Computed values

[DFT-LDA] HgPd(CN)2 [I4/mmm, no. 139]: V/N = 15.2 Å³ per atom
[r²SCAN] LaLuF6 [P21/m, no. 11]: V/N = 12.9 Å³ per atom
[r²SCAN] SnSe [Pmmn]: V/N = 27.7 Å³ per atom; vs experimental value: SnSe (Fm-3m): volume = 27.27 Å³/atom (diffraction)
[GGA-PBE] MnC2O5 [Fdd2]: V/N = 21.3 Å³ per atom
[r²SCAN] Ni2RhTiO6 [R3, no. 146]: V/N = 9.9 Å³ per atom
[r2SCAN+rVV10] tetragonal Ag2HgI4: V/N = 36.3 Å³ per atom; vs experimental value: volume = 36.01 Å³/atom (diffraction)
[GGA-PBE] SeS2 [C2, no. 5], nonmagnetic calculation: V/N = 33.5 Å³ per atom
[r2SCAN+D4] MoTe2 [P-3m1, no. 164], nonmagnetic calculation: V/N = 26.4 Å³ per atom; vs experimental value: MoTe2 (P63/mmc): volume = 24.96 Å³/atom (diffraction)
[HSE] KTlI2 [R-3m, no. 166]: V/N = 45.4 Å³ per atom
[GGA-PBE] HfPt3 [P63/mmc, no. 194]: V/N = 16.4 Å³ per atom
[GGA-PBE] VSbO4 [I41md, no. 109]: V/N = 11.4 Å³ per atom
[r2SCAN+U] RaFeO3 [C2/m, no. 12]: V/N = 14.3 Å³ per atom
[r²SCAN] Cs3NaCoH6 [R-3m, no. 166]: V/N = 23.6 Å³ per atom
[r²SCAN] Os2SbAsTe2 [P21]: V/N = 21.4 Å³ per atom
[r²SCAN] CuCl2 [C2/c, no. 15]: V/N = 22.2 Å³ per atom; vs experimental value: CuCl2 (C2/m): volume = 21.92 Å³/atom (diffraction)
[r²SCAN] LaEuIn4 [P63/mmc, no. 194]: V/N = 28.8 Å³ per atom